[hybrid DFT (HSE06)] ordered In0.75Al0.25P (I-42m): calculated band gap = 2.00 eV; vs observed: In0.75Al0.25P (alloy, P63mc): band gap = 2.05 eV (nanostructure, 300 K, cathodoluminescence)
[an optimally tuned hybrid with spin-orbit coupling] sulvanite-type copper tantalum telluride: calculated band gap = 1.73 eV
[hybrid DFT (HSE06)] Sr2Ca2Sb2O (I4/mmm): calculated band gap = 1.45 eV
[hybrid DFT (HSE06)] Mg2Si2SbP3 (C2): calculated band gap = 1.61 eV
[hybrid DFT (HSE06)] Rb2Al2O(OH)6 (Aea2): calculated band gap = 6.30 eV
[r2SCAN+rVV10] Mn3Si2Se6 (P-31c): calculated band gap = 1.24 eV
[hybrid DFT (HSE06)] cubic antiperovskite trisodium oxybromide: calculated band gap = 3.38 eV
[hybrid DFT (HSE06)] hexagonal lithium peroxide: calculated band gap = 4.44 eV; vs observed: optical gap = 3.0 eV (powder, 295 K, UV/Vis diffuse reflectance)
[hybrid DFT (HSE06)] InO(OH) (indium oxyhydroxide) (Pmn21): calculated band gap = 3.61 eV; vs observed: optical gap = 3.7 eV (at an unstated temperature, by diffuse reflectance, on a powder)
[G0W0 with spin-orbit coupling] Tl3SiTe3 (P-1): calculated band gap = 1.51 eV
[GW (G0W0 from HSE06)] Tl3PmSe3 (P21/m) (remark: 4f levels left out): calculated band gap = 1.94 eV
[hybrid DFT (HSE06)] GdAuTe2 (P-421m): calculated band gap = 0.90 eV